Relaxed structures from a DFT study of Mn on In's site in InSb (F-43m)

They can include metastable forms and reference structures, such as a clean host or a free molecule. Learned potentials proposed many of the starting structures, and made any amorphous part.

A periodic cell (In26MnSb27, charge -2, net moment 4 μB), relaxed in HSE06:
54
Lattice="9.7811 0 -9.7811 0 9.7811 -9.7811 9.7811 9.7811 0" pbc="T T T"
In 13.025 13.022 -19.525
In 16.321 16.315 -19.524
Sb 11.356 11.367 -17.987
Sb 17.966 17.994 -17.976
Sb 14.672 14.671 -17.933
In 13.017 9.826 -16.326
In 9.819 13.023 -16.318
In 16.287 13.036 -16.299
In 13.04 16.289 -16.302
In 19.514 16.322 -16.333
In 16.315 19.538 -16.321
Sb 11.41 8.151 -14.692
Sb 8.152 11.414 -14.681
Sb 14.677 11.397 -14.666
Sb 11.409 14.671 -14.669
Sb 17.938 14.67 -14.672
Sb 14.668 17.944 -14.675
In 13.043 13.036 -13.055
In 16.289 16.292 -13.054
In 13.042 6.537 -13.035
In 9.784 9.777 -13.05
In 16.331 9.823 -13.011
In 6.53 13.043 -13.032
In 19.523 13.02 -13.02
In 9.818 16.315 -13.019
In 13.022 19.538 -13.028
Sb 11.419 4.88 -11.414
Sb 8.15 8.145 -11.412
Sb 14.696 8.156 -11.404
Sb 4.881 11.414 -11.41
Sb 11.418 11.409 -11.409
Sb 8.158 14.689 -11.402
Sb 14.672 14.669 -11.405
Sb 11.369 17.994 -11.375
Sb 17.998 11.363 -11.344
In 9.783 6.507 -9.778
In 6.512 9.776 -9.778
In 13.051 9.777 -9.782
In 9.779 13.04 -9.783
In 16.323 13.02 -9.818
In 13.012 16.321 -9.828
Mn 9.789 19.543 -9.774
Sb 11.408 14.693 -8.154
Sb 8.148 4.88 -8.142
Sb 4.871 8.151 -8.15
Sb 11.415 8.153 -8.146
Sb 8.152 11.409 -8.143
Sb 14.684 11.421 -8.149
In 6.528 6.537 -6.518
In 9.779 9.777 -6.51
In 13.031 13.045 -6.53
Sb 4.894 4.895 -4.887
Sb 8.159 8.156 -4.863
Sb 11.413 11.42 -4.877

A periodic cell (In26MnSb27, charge -3, net moment 3 μB), relaxed in HSE06:
54
Lattice="9.7811 0 -9.7811 0 9.7811 -9.7811 9.7811 9.7811 0" pbc="T T T"
In 13.049 13.042 -19.513
Sb 18.089 17.96 -18.087
Sb 11.375 11.398 -17.969
Sb 14.686 14.702 -17.918
In 16.399 19.436 -16.391
In 13.013 9.812 -16.329
In 9.833 13.044 -16.293
In 16.285 13.03 -16.298
In 13.07 16.318 -16.27
Sb 11.402 8.145 -14.697
Sb 8.141 11.407 -14.717
Sb 14.671 11.39 -14.671
Sb 11.424 14.704 -14.653
Sb 17.925 14.692 -14.685
Sb 14.67 18.012 -14.671
In 9.775 9.794 -13.063
In 13.045 13.031 -13.056
In 16.269 16.316 -13.078
In 13.042 6.544 -13.035
In 16.326 9.816 -13.018
In 6.52 13.004 -13.04
In 19.527 13.046 -13.043
In 9.802 16.306 -12.996
In 12.944 19.436 -12.947
Sb 11.421 4.887 -11.407
Sb 8.14 8.154 -11.421
Sb 14.705 8.153 -11.396
Sb 4.841 11.403 -11.425
Sb 11.416 11.41 -11.412
Sb 17.974 11.405 -11.372
Sb 8.139 14.66 -11.419
Sb 14.663 14.692 -11.42
Sb 11.248 17.962 -11.254
Mn 9.775 0.076 -9.782
In 9.781 6.527 -9.78
In 6.495 9.793 -9.789
In 13.056 9.789 -9.779
In 9.775 13.037 -9.784
In 16.303 13.044 -9.818
In 6.565 16.307 -9.752
In 12.986 16.304 -9.815
Sb 4.86 8.144 -8.162
Sb 8.155 4.886 -8.14
Sb 11.425 8.157 -8.135
Sb 8.145 11.409 -8.148
Sb 14.72 11.399 -8.138
Sb 11.431 14.645 -8.135
In 9.755 16.302 -6.574
In 6.523 6.543 -6.524
In 9.779 9.789 -6.507
In 13.057 13.001 -6.509
Sb 4.898 4.895 -4.882
Sb 8.163 8.151 -4.861
Sb 11.422 11.402 -4.847

A periodic cell (In26MnSb27, charge -3, net moment 5 μB), relaxed in HSE06:
54
Lattice="9.7811 0 -9.7811 0 9.7811 -9.7811 9.7811 9.7811 0" pbc="T T T"
Mn 9.787 9.79 -19.555
In 13.027 13.036 -19.523
Sb 11.357 11.382 -17.985
Sb 17.999 17.983 -18.001
Sb 14.674 14.691 -17.927
In 13.013 9.83 -16.33
In 9.82 13.036 -16.314
In 16.284 13.039 -16.311
In 13.046 16.31 -16.295
In 16.34 19.521 -16.347
Sb 11.421 8.149 -14.693
Sb 8.16 11.41 -14.689
Sb 14.676 11.412 -14.667
Sb 11.414 14.692 -14.665
Sb 17.94 14.678 -14.676
Sb 14.675 17.976 -14.667
In 9.78 9.769 -13.061
In 6.51 13.008 -13.05
In 13.032 13.039 -13.058
In 16.28 16.298 -13.065
In 13.046 6.532 -13.04
In 16.325 9.828 -13.017
In 19.523 13.032 -13.022
In 9.799 16.306 -13.009
In 12.993 19.521 -13.005
Sb 11.423 4.891 -11.409
Sb 8.15 8.151 -11.412
Sb 14.705 8.159 -11.405
Sb 4.87 11.409 -11.403
Sb 11.421 11.403 -11.411
Sb 8.145 14.656 -11.414
Sb 14.669 14.678 -11.404
Sb 17.995 11.374 -11.347
Sb 11.341 17.983 -11.343
In 9.78 6.516 -9.781
In 6.499 9.769 -9.783
In 13.055 9.776 -9.786
In 9.774 13.029 -9.787
In 16.322 13.032 -9.819
In 6.549 16.306 -9.759
In 13.001 16.31 -9.814
Sb 8.153 4.891 -8.137
Sb 4.869 8.149 -8.141
Sb 11.419 8.166 -8.143
Sb 8.15 11.404 -8.143
Sb 14.703 11.414 -8.148
Sb 11.424 14.661 -8.14
In 9.749 16.309 -6.563
In 6.522 6.532 -6.515
In 9.774 9.777 -6.507
In 13.044 13.012 -6.519
Sb 4.897 4.887 -4.883
Sb 8.157 8.16 -4.856
Sb 11.413 11.416 -4.861

A periodic cell (In26MnSb27, charge +2, net moment 4 μB), relaxed in HSE06:
54
Lattice="9.7811 0 -9.7811 0 9.7811 -9.7811 9.7811 9.7811 0" pbc="T T T"
In 13.016 13.015 -19.542
Sb 11.347 11.311 -17.997
Sb 14.664 14.647 -17.94
Sb 17.934 17.97 -17.941
In 9.774 6.561 -16.299
In 13.026 9.836 -16.316
In 9.806 13.014 -16.326
Sb 11.417 8.155 -14.671
Sb 8.148 11.414 -14.666
Sb 14.669 11.409 -14.672
Sb 11.403 14.649 -14.677
Sb 17.938 14.647 -14.666
Sb 14.672 17.904 -14.67
In 6.529 6.519 -13.031
In 13.038 6.539 -13.036
In 9.775 9.795 -13.042
In 16.307 9.826 -13.037
In 13.033 13.054 -13.034
Sb 11.414 4.865 -11.406
Sb 8.155 8.136 -11.407
Sb 14.673 8.15 -11.414
Sb 17.979 11.322 -11.366
Sb 4.895 11.413 -11.413
Sb 11.404 11.403 -11.405
Sb 14.677 14.647 -11.403
Sb 8.156 14.693 -11.405
Sb 11.402 17.971 -11.41
In 6.545 3.24 -9.772
In 9.782 6.518 -9.781
In 3.259 6.562 -9.78
In 16.304 6.557 -9.765
In 6.521 9.795 -9.786
In 13.04 9.792 -9.779
In 9.779 13.068 -9.783
Mn 9.774 19.502 -9.785
Sb 11.409 8.134 -8.153
Sb 8.156 11.402 -8.156
Sb 11.402 14.689 -8.156
Sb 8.16 4.866 -8.145
Sb 4.893 8.156 -8.142
Sb 14.663 11.405 -8.145
In 6.514 0.018 -6.504
In 3.258 3.297 -6.523
In 6.528 6.538 -6.523
In 13.038 6.519 -6.525
In 9.785 9.792 -6.522
In 6.527 13.054 -6.529
Sb 4.891 4.896 -4.889
Sb 8.148 8.151 -4.888
Sb 11.416 11.407 -4.9
In 3.274 0.02 -3.267
In 6.528 3.298 -3.252
In 9.798 6.556 -3.26
In 0.001 3.239 -3.237

A periodic cell (In26MnSb27, net moment 4 μB), relaxed in DD-RSH-CAM:
54
Lattice="9.7811 0 -9.7811 0 9.7811 -9.7811 9.7811 9.7811 0" pbc="T T T"
In 13.013 13.023 -19.532
In 16.304 16.317 -19.53
Sb 11.337 11.345 -18.008
Sb 14.657 14.658 -17.934
Sb 17.939 17.941 -17.933
In 13.013 9.84 -16.33
In 9.815 13.024 -16.33
In 16.296 13.051 -16.296
In 19.537 16.317 -16.298
Sb 11.42 8.152 -14.685
Sb 8.158 11.417 -14.671
Sb 14.668 11.402 -14.675
Sb 11.41 14.659 -14.685
Sb 17.93 14.662 -14.661
Sb 14.67 17.936 -14.672
In 6.518 6.53 -13.041
In 13.046 6.541 -13.038
In 9.787 9.78 -13.046
In 16.326 9.842 -13.016
In 19.533 13.032 -13.017
In 13.048 13.051 -13.046
In 9.817 16.318 -13.039
Sb 11.42 4.878 -11.419
Sb 8.156 8.146 -11.406
Sb 14.689 8.154 -11.415
Sb 4.892 11.416 -11.406
Sb 11.412 11.411 -11.412
Sb 8.155 14.688 -11.408
Sb 14.681 14.661 -11.41
Sb 11.411 17.942 -11.401
Sb 17.994 11.363 -11.346
In 9.781 6.501 -9.78
In 6.516 9.781 -9.775
In 13.046 9.78 -9.784
In 16.325 13.03 -9.805
In 9.783 13.055 -9.779
In 13.044 16.318 -9.803
Mn 9.768 19.484 -9.792
Sb 11.404 8.145 -8.156
Sb 14.671 11.414 -8.154
Sb 8.143 4.877 -8.14
Sb 4.879 8.153 -8.141
Sb 8.15 11.412 -8.15
Sb 11.411 14.684 -8.149
In 6.53 0.013 -6.526
In 3.257 3.276 -6.522
In 6.524 6.541 -6.515
In 13.044 6.528 -6.519
In 9.777 9.781 -6.514
Sb 4.892 4.891 -4.888
Sb 8.147 8.154 -4.871
Sb 11.406 11.415 -4.888
In 3.254 0.014 -3.25
In 6.53 3.278 -3.252

A periodic cell (In26MnSb27, charge -1, net moment 5 μB), relaxed in DD-RSH-CAM:
54
Lattice="9.7811 0 -9.7811 0 9.7811 -9.7811 9.7811 9.7811 0" pbc="T T T"
In 13.009 13.015 -19.537
In 16.305 16.309 -19.523
Sb 11.334 11.359 -18.01
Sb 14.655 14.655 -17.94
Sb 17.937 17.95 -17.936
In 13.008 9.838 -16.335
In 9.809 13.016 -16.333
In 16.295 13.047 -16.294
In 13.043 16.295 -16.3
In 19.529 16.312 -16.304
In 16.309 19.545 -16.306
Sb 11.415 8.157 -14.69
Sb 8.148 11.42 -14.678
Sb 14.669 11.401 -14.674
Sb 11.404 14.657 -14.686
Sb 17.937 14.661 -14.661
Sb 14.671 17.93 -14.672
In 9.783 9.782 -13.053
In 13.046 6.546 -13.039
In 16.333 9.844 -13.008
In 13.049 13.047 -13.048
In 19.54 13.026 -13.012
In 6.529 13.053 -13.035
In 9.822 16.311 -13.035
In 16.302 16.298 -13.041
In 13.037 19.545 -13.034
Sb 11.421 4.893 -11.418
Sb 8.153 8.154 -11.409
Sb 14.694 8.16 -11.411
Sb 4.885 11.42 -11.415
Sb 11.413 11.413 -11.412
Sb 8.154 14.692 -11.408
Sb 14.683 14.661 -11.405
Sb 11.41 17.95 -11.402
Sb 17.997 11.38 -11.341
In 9.782 6.51 -9.78
In 6.51 9.782 -9.779
In 13.054 9.783 -9.78
In 16.328 13.026 -9.798
In 9.782 13.05 -9.78
In 13.04 16.311 -9.811
Mn 9.769 19.475 -9.792
Sb 11.41 8.153 -8.152
Sb 11.41 14.689 -8.151
Sb 8.144 4.893 -8.139
Sb 4.873 8.158 -8.146
Sb 8.149 11.413 -8.149
Sb 14.677 11.421 -8.145
In 3.256 3.272 -6.521
In 6.524 6.546 -6.514
In 9.781 9.783 -6.507
Sb 4.892 4.902 -4.888
Sb 8.151 8.161 -4.865
Sb 11.414 11.421 -4.882

A periodic cell (In26MnSb27, charge +2), relaxed in DD-RSH-CAM with forces of up to 0.17 eV/Å left:
54
Lattice="9.7811 0 -9.7811 0 9.7811 -9.7811 9.7811 9.7811 0" pbc="T T T"
In 12.99 12.998 -19.544
Sb 11.298 11.239 -18.055
Sb 17.962 18.057 -17.957
Sb 14.662 14.638 -17.948
In 9.8 12.995 -16.358
In 9.756 6.573 -16.311
In 13.02 9.835 -16.323
In 16.312 13.063 -16.308
In 13.04 16.292 -16.3
Sb 11.415 8.149 -14.673
Sb 8.142 11.419 -14.665
Sb 14.666 11.416 -14.67
Sb 11.387 14.639 -14.675
Sb 17.947 14.643 -14.66
Sb 14.67 17.903 -14.67
In 9.772 9.8 -13.05
In 13.039 6.545 -13.035
In 16.317 9.829 -13.026
In 19.554 13.001 -12.995
In 13.031 13.064 -13.031
In 16.301 16.292 -13.038
Sb 11.412 4.874 -11.411
Sb 8.144 8.13 -11.418
Sb 14.676 8.146 -11.41
Sb 4.904 11.423 -11.417
Sb 11.402 11.389 -11.404
Sb 14.674 14.641 -11.385
Sb 8.163 14.699 -11.394
Sb 11.391 18.07 -11.383
Sb 18.043 11.247 -11.312
In 6.574 3.215 -9.786
In 9.783 6.538 -9.786
In 3.247 6.574 -9.786
In 6.517 9.8 -9.791
In 13.046 9.798 -9.774
In 9.782 13.069 -9.782
Mn 9.774 19.415 -9.794
In 16.317 6.575 -9.745
Sb 8.155 4.876 -8.152
Sb 8.159 11.388 -8.156
Sb 11.394 14.695 -8.158
Sb 11.416 8.127 -8.146
Sb 4.892 8.153 -8.142
Sb 14.662 11.414 -8.142
In 6.494 0.019 -6.492
In 3.255 3.301 -6.528
In 6.53 6.541 -6.524
In 9.792 9.796 -6.514
Sb 4.891 4.896 -4.89
Sb 8.15 8.147 -4.885
Sb 11.42 11.417 -4.902
In 3.294 0.032 -3.287
In 6.535 3.306 -3.252
In 9.806 6.576 -3.24

A periodic cell (In26MnSb27, charge -2, net moment 4 μB), relaxed in DD-RSH-CAM with forces of up to 0.12 eV/Å left:
54
Lattice="9.7811 0 -9.7811 0 9.7811 -9.7811 9.7811 9.7811 0" pbc="T T T"
In 13.031 13.029 -19.532
In 16.324 16.307 -19.527
Sb 11.364 11.379 -17.98
Sb 17.962 17.988 -17.971
Sb 14.673 14.672 -17.927
In 13.021 9.821 -16.321
In 9.812 13.029 -16.311
In 16.292 13.036 -16.297
In 13.042 16.294 -16.299
In 19.522 16.317 -16.333
In 16.312 19.538 -16.322
Sb 11.413 8.148 -14.689
Sb 8.15 11.412 -14.678
Sb 14.677 11.4 -14.666
Sb 11.414 14.673 -14.668
Sb 17.934 14.675 -14.675
Sb 14.671 17.941 -14.672
In 9.785 9.777 -13.05
In 13.044 13.036 -13.05
In 16.291 16.293 -13.051
In 13.045 6.536 -13.036
In 16.328 9.819 -13.014
In 6.521 13.037 -13.04
In 19.528 13.028 -13.03
In 9.815 16.309 -13.017
In 13.02 19.538 -13.032
Sb 11.418 4.883 -11.417
Sb 8.151 8.149 -11.409
Sb 14.694 8.154 -11.404
Sb 4.883 11.412 -11.412
Sb 11.416 11.406 -11.409
Sb 17.987 11.38 -11.356
Sb 8.152 14.673 -11.41
Sb 14.669 14.674 -11.409
Sb 11.376 17.986 -11.379
In 9.784 6.508 -9.778
Mn 0.005 9.772 -9.777
In 6.51 9.777 -9.776
In 13.054 9.779 -9.781
In 9.781 13.04 -9.781
In 16.315 13.027 -9.814
In 13.011 16.314 -9.819
Sb 8.146 4.883 -8.142
Sb 4.873 8.147 -8.148
Sb 11.413 8.156 -8.149
Sb 8.152 11.407 -8.146
Sb 14.682 11.421 -8.148
Sb 11.414 14.681 -8.147
In 6.526 6.535 -6.516
In 9.779 9.78 -6.509
In 13.036 13.04 -6.526
Sb 4.891 4.895 -4.889
Sb 8.157 8.154 -4.867
Sb 11.413 11.421 -4.881

A periodic cell (In26MnSb27, charge -3, net moment 3 μB), relaxed in DD-RSH-CAM:
54
Lattice="9.7811 0 -9.7811 0 9.7811 -9.7811 9.7811 9.7811 0" pbc="T T T"
In 13.028 13.046 -19.516
In 16.324 16.309 -19.536
Sb 11.38 11.394 -17.962
Sb 17.98 17.954 -17.967
Sb 14.681 14.687 -17.922
In 13.028 9.818 -16.314
In 9.827 13.047 -16.313
In 13.048 16.313 -16.293
In 16.344 19.53 -16.33
Sb 11.415 8.151 -14.699
Sb 8.164 11.42 -14.687
Sb 14.668 11.417 -14.674
Sb 11.419 14.688 -14.659
Sb 17.931 14.687 -14.683
Sb 14.675 17.971 -14.666
In 9.791 9.767 -13.054
In 13.041 6.531 -13.044
In 16.313 9.825 -13.031
In 6.519 13.021 -13.04
In 13.049 13.031 -13.04
In 19.523 13.045 -13.035
In 9.802 16.308 -13.016
In 16.299 16.303 -13.046
In 13.008 19.53 -13.002
Sb 11.416 4.887 -11.415
Sb 8.144 8.164 -11.417
Sb 14.7 8.152 -11.414
Sb 4.871 11.418 -11.4
Sb 11.412 11.409 -11.419
Sb 17.959 11.402 -11.385
Sb 8.154 14.669 -11.405
Sb 14.662 14.687 -11.414
Sb 11.373 17.954 -11.362
Mn 9.775 0.024 -9.784
In 9.774 6.518 -9.788
In 6.503 9.766 -9.773
In 13.048 9.771 -9.794
In 9.783 13.02 -9.777
In 16.309 13.045 -9.82
In 13.02 16.298 -9.794
Sb 11.412 8.157 -8.151
Sb 8.139 11.409 -8.152
Sb 14.695 11.403 -8.159
Sb 8.147 4.887 -8.145
Sb 4.861 8.15 -8.146
Sb 11.416 14.653 -8.148
In 6.518 6.531 -6.521
In 9.767 9.772 -6.517
In 6.521 13.03 -6.513
In 13.049 13.007 -6.515
In 9.772 16.297 -6.543
Sb 4.892 4.883 -4.889
Sb 8.148 8.152 -4.864
Sb 11.402 11.404 -4.871

A periodic cell (In26MnSb27, charge +2, net moment 4 μB), relaxed in DD-RSH-CAM:
54
Lattice="9.7811 0 -9.7811 0 9.7811 -9.7811 9.7811 9.7811 0" pbc="T T T"
In 13.015 13.018 -19.541
Sb 11.354 11.331 -17.989
Sb 14.661 14.645 -17.94
Sb 17.919 17.946 -17.921
In 9.771 6.555 -16.294
In 13.023 9.84 -16.32
In 9.806 13.017 -16.326
Sb 11.418 8.155 -14.673
Sb 8.148 11.415 -14.666
Sb 14.668 11.407 -14.673
Sb 11.403 14.647 -14.68
Sb 17.939 14.646 -14.664
Sb 14.672 17.905 -14.67
In 9.778 3.243 -13.018
In 6.53 6.52 -13.03
In 13.039 6.542 -13.036
In 9.775 9.795 -13.044
In 16.311 9.833 -13.032
In 13.034 13.053 -13.033
Sb 11.416 4.868 -11.409
Sb 8.156 8.138 -11.406
Sb 14.676 8.151 -11.414
Sb 17.97 11.347 -11.373
Sb 4.895 11.414 -11.413
Sb 11.404 11.401 -11.405
Sb 14.679 14.646 -11.402
Sb 8.156 14.693 -11.404
Sb 11.422 17.947 -11.425
In 6.545 3.244 -9.778
In 9.782 6.516 -9.781
In 3.264 6.556 -9.784
In 16.3 6.553 -9.761
In 6.519 9.794 -9.786
In 13.043 9.792 -9.778
In 9.78 13.067 -9.782
Mn 9.771 19.49 -9.788
Sb 11.408 8.136 -8.154
Sb 8.156 11.401 -8.157
Sb 11.403 14.689 -8.156
Sb 8.156 4.869 -8.143
Sb 4.89 8.156 -8.141
Sb 14.665 11.406 -8.145
In 6.514 0.016 -6.503
In 3.258 3.296 -6.524
In 6.528 6.541 -6.522
In 13.037 6.521 -6.526
In 9.785 9.792 -6.52
In 6.527 13.053 -6.529
Sb 4.891 4.896 -4.889
Sb 8.148 8.152 -4.885
Sb 11.416 11.408 -4.898
In 3.275 0.017 -3.268
In 6.528 3.298 -3.251
In 9.801 6.552 -3.264
